Simulation summary

crystal; space group; case; functional; remark; result; experiment
Cu1 Ni1 Sb2; #164; Al-on-Ni substitution (Al_Ni), x_Al = 16.7%; DFT (PBEsol); -; N(E) within ~0.4 eV of EF 0.414 states/eV per atom; -
Ge1 Si1 W1; #107; Sb-on-Ge substitution (Sb_Ge), x_Sb = 20%; revTPSS; -; N(E) within ~0.4 eV of EF 0.216 states/eV per atom; -
w-BN; #186; -; DFT (PBE); -; theoretical direct band gap 8.343 eV; BN (hexagonal (h-BN), P63/mmc): smallest direct gap 6.45 eV (film, doped, 300 K, photocurrent excitation spectroscopy)
Al1 As1 Ga1 Sb1; #156; Cd-on-Al substitution (Cd_Al), substituted fraction x = 1/9; SCAN; -; theoretical energy of the lowest unoccupied state relative to the highest occupied state 0.000 eV; -
Cd8 S1 Se1 Te6; #8; -; DFT (PBE); -; ΔHf -0.4 eV/atom; -
MoReSe4; Cm; sheet, 1 layer; DFT-LDA; -; N(E) within ~0.2 eV of EF 0.437 states/eV per atom; -
Ag2 Se1; #63; -; DFT (PBEsol); -; volume per atom 22 Å³/atom; Ag2 Se1 (P212121): volume 19.80 Å³/atom (diffraction)
face-centered cubic Mg; -; substitutional Li dopant (Li_Mg), substituted fraction x = 1/27; DFT (PBEsol); -; energy of substitution -0.1 eV; -
Sn3H; -; sheet, with Br for the outermost H; MS2; -; vacuum work function 5.8 eV; -
Sb2 Sn2 Ti3; #12; -; SevenNet-l3i5 (machine-learned potential); -; volume per atom 23 Å³/atom; -
Ba2 O9 Sr1 Ti3; #164; -; LAK; doubtful: it includes the strain energy of another functional's geometry; ΔHf -3.5 eV/atom; -
H6 Na2 Pt1(110) slab; #225; 10.2 Å slab; r2SCAN meta-GGA; -; EA 2.4 eV; -
O8 Ta3 W1; #12; -; PET-OMAD-S (machine-learned potential); -; incompressibility 268 GPa; -
InGa2Al3PN5; Cm; -; DFT (PBEsol); -; energy relative to the composition-weighted average of InGa2Al3P6 and InGa2Al3N6 in their P1 forms 197.6 meV/atom; -
Ge3N4; I-43d; -; B3LYP; -; "theoretical largest spacing between adjacent energy levels near the Fermi level 3.834 eV; theoretical energy of the lowest unoccupied state relative to the highest occupied state 3.834 eV"; -
orthorhombic PtSi(100) slab; -; 11.1 Å slab; PW91; doubtful: it includes the strain energy of another functional's geometry; γ_surf 1.4 J/m2; -
Hf2CS; R-3m; neutral H interstitial, 28-atom cell; DFT-LDA; -; N(E) within ~0.4 eV of EF 0.259 states/eV per atom; -
Co1 Ir1 Ni1 Si6; #107; -; DFT (PBE); -; volume per atom 14 Å³/atom; -
15R-SiC; #160; neutral missing C atom (v_C) (site 5 of 5), supercell of 70 atoms, under silicon-rich conditions; DFT (PBEsol); -; E_form 4.2 eV; -
L12 NiPd3; -; -; MEAM (force field); -; "G_Hill 56.28 GPa; Hill-averaged Young's modulus 153.7 GPa; largest normal-mode wavenumber at the simulation cell's Brillouin-zone center 219.4 cm-1; ΔE_mix vs. Fm-3m Ni and Fm-3m Pd 2.894 meV/atom; νH 0.366; speed of sound (longitudinal, polycrystalline) 4.868 km/s"; -
Al3PAsSb; P3m1; neutral As-on-P antisite, 24-atom cell, from the pure elements; DFT (PBE); -; E_form 0.1 eV; -
VInB2O6; R-3; -; DFT (PBE); -; theoretical electronic band gap 0.4 eV; -
bcc K; -; -; PBE+D2; -; "N(E) within ~0.2 eV of EF 0.738 states/eV per atom; mean magnitude of the group velocity on the Fermi surface 8.365 10⁵ m/s"; -
Cu1 Te2 Y1(11-20) slab; #156; 4.3 Å slab; DFT (PBEsol); -; "average distance from each atom to its closest neighbor 2.622 Å; vertical distance between the film's topmost and bottommost nuclei 2.914 Å; shortest interatomic contact 2.521 Å"; -